DFT results

Mg2Be2Zn3S7 (space group Cm) | MACE-MPA-0 (machine-learned potential) | average volume per atom: 19.2 Å³/atom
tetragonal lithium molybdenum sulfide Li2MoS4 (space group I-42m, tetragonal) | vdW-DF2 | calculated VBM–CBM gap: 1.23 eV
monoclinic lead tin magnesium telluride PbSnMgTe3 (space group C2/m, monoclinic), C2 ordered phase, 57% dissimilar pairs | HSE06 | average volume per atom: 30.9 Å³/atom
tetragonal ordered Ba1.5Sr0.5NiPO6 (space group P-4m2, tetragonal) | v2-sregTM | magnetization M: 0.30 μB per atom
tetragonal ordered Tl2Cd0.5Hg0.5SiSe4 (space group P-42m, tetragonal), lattice parameters set to Tl4CdHgSi2Te8 values | PBEsol | electron effective mass m*: 0.42 mₑ
H4FeO2Br2 (space group C2/m), spins parallel | LDA | average volume per atom: 12.1 Å³/atom
orthorhombic Ge3SeTe2 (space group Immm, orthorhombic) | AM05 | θ_D from elastic constants: 291.0 K
orthorhombic tantalum titanium vanadium oxide Ta2TiVO8 (space group Cmmm, orthorhombic) | LDA+U | mean density of states in a window of roughly ±0.4 eV centred on E_F: 0.263 states/eV per atom | spin polarization near E_F: 49.68 % | maximum local spin moment: 2.305 μ_B
cubic Hf-Pt compound Hf3Pt (space group Pm-3n, cubic), lattice parameters set to Ti3Pt values | r²SCAN | mean density of states in a window of roughly ±0.2 eV centred on E_F: 0.876 states/eV per atom
tetragonal BaVSe2H (space group P4/mmm, tetragonal) | PBEsol+DMFT (remark: not the ground state) | maximum dynamically screened moment of a d shell in the paramagnetic state: 2.083 μ_B | maximum instantaneous local moment of a d shell: 2.493 μ_B
rhombohedral In6AlP5Sb2 (space group R3m, rhombohedral), biaxially strained by +1.2% in the (0001) plane | r²SCAN | average volume per atom: 27.9 Å³/atom
orthorhombic V-Mn compound V11Mn (space group Immm, orthorhombic) | PBEsol | mean density of states in a window of roughly ±0.4 eV centred on E_F: 1.417 states/eV per atom | isotropic shear modulus μ (Hill approximation): 41.24 GPa | Hill-averaged Young's modulus: 116.0 GPa | Voigt-Reuss-Hill Poisson ratio ν_VRH: 0.406 | longitudinal acoustic velocity (polycrystalline average): 6.232 km s⁻¹ | S-wave velocity of the polycrystalline material: 2.476 km s⁻¹
MgSc4Ag2Zn (space group R-3m) | r²SCAN | E_f: -0.25 eV per atom
tetragonal La-Au-Hg compound LaAu2Hg2 (space group I4/mmm, tetragonal) | GAM | mean density of states in a window of roughly ±0.2 eV centred on E_F: 1.126 states/eV per atom
tetragonal Cr-Fe-Pt compound CrFePt6 (space group P4/mmm, tetragonal), biaxially strained by +1.6% in the (110) plane | MACE-MPA-0 (machine-learned potential) | average volume per atom: 15.2 Å³/atom
C4H4O2 (space group P-1), at 2 GPa | LDA (remark: doubtful) | electron effective mass m*: 2.73 mₑ
Rh2CoIn (space group I4/mmm) | PBEsol | E_f: -0.04 eV per atom
tetragonal Rh-Co-Pt compound RhCo6Pt (space group P4/mmm, tetragonal), biaxially strained by -4.5% in the (100) plane | PBEsol | lattice parameter c: 6.860 Å | ρ: 12.12 g/cc | average nearest-neighbor distance ⟨d_NN⟩: 2.421 Å | shortest bond length from Rh to its first coordination sphere: 2.409 Å | distance from Rh to its farthest first-shell neighbor: 2.557 Å | lattice strain Δd/d_0 of the (100) planes: 5.137 %
cubic ordered HgS0.25Te0.75 (space group P-43m, cubic), biaxially strained by -0.75% in the (001) plane | PBEsol | average volume per atom: 32.1 Å³/atom
C5H13Cl3N2Zn (space group P21), at 6 GPa | r2SCAN+D3(BJ) | average volume per atom: 8.7 Å³/atom [lab value: C5H13Cl3N2Zn (P21) at ambient pressure: volume = 11.21 Å³/atom (293 K, diffraction)]
monoclinic ordered Mg0.5Zn0.5TeO4 (space group P2, monoclinic) | PBEsol | ρ: 5.869 g/cc | average nearest-neighbor distance ⟨d_NN⟩: 1.929 Å | a-axis length: 4.705 Å | unit-cell parameter b: 5.633 Å | lattice parameter c: 5.058 Å | cell angle beta (conventional cell): 93.47 °
orthorhombic HfSi2O6 (space group C222, orthorhombic), P = 5 GPa | r²SCAN | average volume per atom: 16.1 Å³/atom
cubic Cu4P6N12O (space group I-43m, cubic) | MN15-L | magnetization M: 0.17 μB per atom
rhombohedral Ni-Co compound Ni7Co (space group R-3m, rhombohedral) | SevenNet-0 (machine-learned potential) | E_f: 0.10 eV per atom